Computed values

In the lab, TiO2 (anatase, I41/amd) shows a smallest direct gap of 3.98 eV (experiment quoted from earlier work). Calculations on tetragonal TiO2 [P4_2/nmc] with HSE06 yield a calculated direct gap Eg,dir of 4.068 eV.

Calculations on a nanosheet of TiS2 with LDA yield a DOS within ~0.2 eV of EF of 0.186 states/eV per atom.

As measured, NbO2 (I41/a) has a volume of 11.68 Å³/atom (diffraction). With PET-OMAD-S (machine-learned potential), we obtain for orthorhombic NbO2 [Pbcn] a volume of 11.6 A^3/atom.

With PBEsol, we obtain for LuVIn [Fmm2] a calculated bandgap energy of 0.00 eV.